Simulation summary

InGaAl2S6 (R3, no. 146) by PBE => mean electron mass 0.13 electron masses
Mo2Co (Fm-3m) by PBE (remark: not the ground state) => energy of formation 0.63 eV per atom
Ga4Al3As7 (Cm, no. 8), Cm ordered phase, 48% dissimilar pairs by HSE06@PBE => computed band gap 1.81 eV
TiSi3C4 (P3m1, no. 156) by GFN1-xTB (tight binding) => mean electron mass 1.38 electron masses
α-Cs3Sb2Cl9 (P321) by PBE0@PBE => computed band gap 3.75 eV [experiment: optical gap 2.96 eV (powder, diffuse reflectance)]
NiCoB2 (Pmn2_1, no. 31) by PBEsol => energy of formation -0.39 eV per atom
Sc2Se2Te (R3m, no. 160) by SCAN (remark: doubtful: it includes the strain energy of another functional's geometry) => energy of formation -1.66 eV per atom
MoFeIr2B2 (Pmn21), +1% biaxial strain in the (010) plane by PBEsol => density of states within about 0.4 eV of the Fermi level 0.611 states/eV per atom, spin polarisation near the Fermi level -8.33 %, largest spin moment on one atom 2.216 μB, energy relative to the unstrained cell 2.388 meV/atom, mean in-plane stress, positive in tension 3.383 GPa
TaNb2C3 (Immm, no. 71), -2.4% biaxial strain parallel to (100) by PBE => density of states within about 0.2 eV of the Fermi level 0.332 states/eV per atom, energy relative to the unstrained cell 27.24 meV/atom, mean in-plane stress, positive in tension -16.66 GPa
ordered Zr0.5Ti0.5Se2, 2D form, under an in-plane biaxial strain of +1% by MS2 => ionization potential 5.47 eV
PbCl2 (P4_2/mnm, no. 136), at the lattice parameters of CaCl2 by HSE06@PBE => computed smallest direct gap 3.385 eV [experiment: unstrained PbCl2 (orthorhombic, Pnma): band gap 4.88 eV (298 K)]
ZrHfCN (Cm, no. 8) by PBEsol => density of states within about 0.2 eV of the Fermi level 0.242 states/eV per atom